{"compound": "CdSn3O4", "space_group": "P4mm", "system": "on the lattice of MgSn3O4", "method": "HSE06@PBE", "theoretical smallest direct gap [eV]": 1.668}
{"compound": "KBiHf2O6", "space_group": "P4/mmm", "method": "PBEsol", "formation energy [eV/atom]": -2.68}
{"compound": "Cu3AgBr4", "space_group": "P-43m", "system": "+1% biaxial strain in the (001) plane", "method": "GFN1-xTB (tight binding)", "energy relative to the unstrained cell [meV/atom]": 0.491, "mean in-plane stress, positive in tension [GPa]": 0.299}
{"compound": "Zn6S3SeTe2", "space_group": "P3m1", "system": "+1.6% biaxial strain in the (0001) plane, other dimensions held", "method": "PBEsol", "mean distance to the nearest neighbour [Å]": 2.408, "shortest distance from Se to its first shell of neighbours [Å]": 2.444, "longest distance from Se to its first shell of neighbours [Å]": 2.475}
{"compound": "ScCu2", "space_group": "I4/mmm", "system": "at 10 GPa", "method": "RPBE", "lowest optical phonon at the zone centre (negative if imaginary) [cm⁻¹]": 193.6}
{"compound": "CaSnCl4", "space_group": "P4/nmm", "system": "at 1 GPa", "method": "rev-vdW-DF2", "hole mass (harmonic mean over directions) [m_e]": 1.367}
{"compound": "CsPbIClBr", "space_group": "Pmmm", "method": "PBEsol", "bulk modulus [GPa]": 21}
{"compound": "TaWGe2", "space_group": "P4/mmm", "method": "MACE-MPA-0 (machine-learned potential)", "volume [Å³/atom]": 17.1}
{"compound": "CdZnSe2", "space_group": "P3m1", "system": "+1% biaxial strain in the (0001) plane", "experiment": "unstrained CdZnSe2 (alloy, F-43m): band gap 2.1 eV (experimental value quoted from Adachi's 2009 compilation)", "method": "GW (G0W0@PBE)", "theoretical smallest direct gap [eV]": 1.583}
{"compound": "zinc-blende ZnS", "space_group": "F-43m", "experiment": "shear modulus 31.2 GPa (β), Young's modulus 74.5 GPa (Cleartran grade)", "method": "Stillinger-Weber (force field)", "shear modulus (Hill average) [GPa]": 21.84, "Young's modulus (Hill average) [GPa]": 60.00, "energy relative to the R3m structure [meV/atom]": -0.01}
{"compound": "Ba2CdTeS6", "space_group": "I4/m", "system": "at 4.5 GPa", "method": "PBEsol", "density of states within about 0.2 eV of the Fermi level [states/eV per atom]": 0.200}
{"compound": "Sn2GeSiO8", "space_group": "Cmm2", "method": "mBJ", "hole mass (harmonic mean over directions) [m_e]": 1.960}
{"compound": "ordered Ga0.75Al0.25N", "space_group": "P-43m", "system": "+1.6% biaxial strain in the (001) plane, other dimensions held", "experiment": "Ga0.75Al0.25N (alloy): optical gap 4.2 eV (film, nanostructure, 10 K, approximate absorption edge, waveguide layer in GaN quantum dot heterostructure, photoluminescence excitation)", "method": "HSE06@PBE", "theoretical band gap [eV]": 3.33}
{"compound": "β-Co", "experiment": "C44 92 GPa (298 K); Co (cubic close-packed (fcc), nanocrystalline, Fm-3m): ordered moment 1.8 μB (film, 21.6 nm, for Co, 300 K, SQUID magnetometry)", "method": "PBEsol", "elastic constant C44 [GPa]": 162.7, "largest spin moment on one atom [μB]": 1.612}
{"compound": "Mn7Ni6Ga13", "space_group": "R-3m", "method": "PBE", "volume [Å³/atom]": 13.6}
{"compound": "MoNiCu", "space_group": "P3m1", "system": "on the lattice of CoNiCu", "method": "PBE", "density of states within about 0.2 eV of the Fermi level [states/eV per atom]": 0.926, "mean Fermi velocity [10⁵ m/s]": 4.515}
{"compound": "trirutile NiTa2O6", "method": "r2SCAN", "magnetic moment [μB/atom]": 0.22}
{"compound": "Ba2SrTi3O9", "space_group": "Cmm2", "system": "-1.2% biaxial strain in the (010) plane", "method": "rigid-ion Morse (force field)", "remark": "doubtful", "volume [Å³/atom]": 12.4}
{"compound": "GaAl2PAs2", "space_group": "I-4m2", "method": "PBE+D3(BJ)", "transverse speed of sound in a polycrystal [km/s]": 3.348, "elastic Debye temperature [K]": 395.4}
{"compound": "RuPdGeSi", "space_group": "P4mm", "method": "PBE", "volume [Å³/atom]": 14.4}
{"compound": "Ge5Si", "space_group": "Imm2", "system": "+1.5% biaxial strain in the (001) plane, other dimensions held", "method": "GFN1-xTB (tight binding)", "lowest optical phonon at the zone centre (negative if imaginary) [cm⁻¹]": 69.26}
{"compound": "La2CdPb", "space_group": "Amm2", "method": "r2SCAN", "remark": "doubtful: it includes the strain energy of another functional's geometry", "formation energy [eV/atom]": -0.57}
{"compound": "NaAuS2", "space_group": "I41/amd", "method": "PET-MAD-S 1.6 (machine-learned potential)", "formation energy [eV/atom]": -0.47}
{"compound": "YZrCl2", "system": "two-dimensional crystal", "method": "PBE", "density of states within about 0.2 eV of the Fermi level [states/eV per atom]": 0.903}
{"compound": "NaInTe2", "space_group": "I4/mcm", "experiment": "volume 31.53 Å³/atom (diffraction)", "method": "r2SCAN", "volume [Å³/atom]": 31.8}
{"compound": "Pb2ZrTiO6", "space_group": "I4mm", "system": "+1.5% uniaxial strain along [001]", "method": "LDA", "theoretical band gap [eV]": 2.20}
{"compound": "CdHgSe2", "space_group": "R3m", "system": "-1% biaxial strain in the (0001) plane", "method": "LDA", "volume [Å³/atom]": 27.7}
{"compound": "InGa2AlAs4", "space_group": "Cm", "method": "HSE06", "theoretical smallest direct gap [eV]": 1.539}
{"compound": "SnMoS4", "space_group": "Cm", "method": "r²SCAN+D3(BJ)", "density [g/cm³]": 4.645, "mean distance to the nearest neighbour [Å]": 2.445, "lattice constant a [Å]": 11.90, "lattice constant b [Å]": 3.372, "lattice constant c [Å]": 6.184, "β of the conventional cell [°]": 99.07}
{"compound": "Al", "system": "started as fcc", "experiment": "volume 16.41 Å³/atom (diffraction)", "method": "PET-OMat-S (machine-learned potential)", "volume [Å³/atom]": 16.4}
{"compound": "fluorite-type SiO2", "experiment": "SiO2 (alpha, P3121): formation enthalpy -910.94 kJ/mol, or -3.1471 eV/atom (298 K)", "method": "PBE", "formation energy [eV/atom]": -1.47}
{"compound": "ordered WS1.25Se0.75", "space_group": "Pm", "method": "SCAN", "hole mass (harmonic mean over directions) [m_e]": 0.746}